RhGe (P63mc)
functional: r²SCAN+rVV10
remark: doubtful: it includes the strain energy of another functional's geometry
ΔH_f: 0.05 eV/atom
experiment: RhGe (Pnma): formation enthalpy = -110 kJ/mol (by direct synthesis calorimetry)

TaMoCo₅Rh (P4/mmm)
functional: MACE-MPA-0 (machine-learned potential)
ΔH_f: -0.17 eV/atom

CsCdSb (P63mc)
functional: r2SCAN
ΔH_f: -0.44 eV/atom

FeIr4Al3 (P4/mmm)
functional: r2SCAN
ΔH_f: -0.82 eV/atom

Ge3O4 (Pbam)
functional: r2SCAN
ΔH_f: -1.43 eV/atom

Rb₃KCu₂P₂ (Pm)
functional: BEEF-vdW
ΔH_f: -0.33 eV/atom

ordered Ge₀.₅Si₀.₅O₂ (C2)
functional: MACE-MPA-0 (machine-learned potential)
ΔH_f: -2.37 eV/atom

CaCdTi₄O₈ (Amm2)
functional: HSE06
ΔH_f: -2.75 eV/atom